Calculated properties

[GGA-PBE] ordered TiSi0.5Ge0.5 [C2/m]: lattice constant a = 8.446 Å, lattice constant b = 3.670 Å, lattice constant c = 4.465 Å, density = 5.272 g/cm³, mean distance to the nearest neighbour = 2.627 Å, β of the conventional cell = 116.6 °
[GGA-PBE] Al3As2Sb [Imm2]: lattice constant a = 4.171 Å, lattice constant b = 12.50 Å, lattice constant c = 5.889 Å, density = 3.812 g/cm³, mean distance to the nearest neighbour = 2.515 Å, shortest distance between two atoms = 2.488 Å
[GGA-PBE] PtCu2Al2, (001)-cut slab, about 13 Å thick ({110} on the underlying tetragonal axes): lattice constant a = 3.814 Å, lattice constant b = 8.066 Å, mean distance to the nearest neighbour = 2.511 Å, height between the outermost atoms = 11.82 Å
[GGA-PBEsol] Ti2GeO6 [C222]: lattice constant a = 5.659 Å, lattice constant b = 9.687 Å, lattice constant c = 6.173 Å, density = 2.594 g/cm³, mean distance to the nearest neighbour = 1.770 Å, mean distance from Ge to its 4 nearest neighbours = 1.743 Å
[GGA-PBEsol] awaruite (Ni3Fe): lattice constant a = 3.488 Å, density = 9.074 g/cm³, mean distance to the nearest neighbour = 2.466 Å, shortest distance between two atoms = 2.466 Å [measured: a = 3.545 Å (295 K)]
[r²SCAN] Na [Fm-3m]: lattice constant a = 5.324 Å, density = 1.012 g/cm³, mean distance to the nearest neighbour = 3.764 Å, mean distance from Na to its 12 nearest neighbours = 3.764 Å [measured: a = 5.339 Å (fcc, 78 K, induced by plastic deformation at -253 C); Na (β, bcc, Im-3m): density 0.97 g/cm³ (293 K)]
[GGA-PBE] Hf3MoN2 [Amm2]: lattice constant a = 3.221 Å, lattice constant b = 7.516 Å, lattice constant c = 7.242 Å, density = 12.49 g/cm³, mean distance to the nearest neighbour = 2.151 Å, mean distance from Mo to its 3 nearest neighbours = 2.145 Å
[GGA-PBE] wurtzite aluminum phosphide [P63mc], O(P), 1 in 18: lattice constant a = 3.853 Å, lattice constant c = 6.301 Å, mean distance from the doped site to its 4 nearest neighbours = 2.097 Å, change in volume per atom = -2.938 %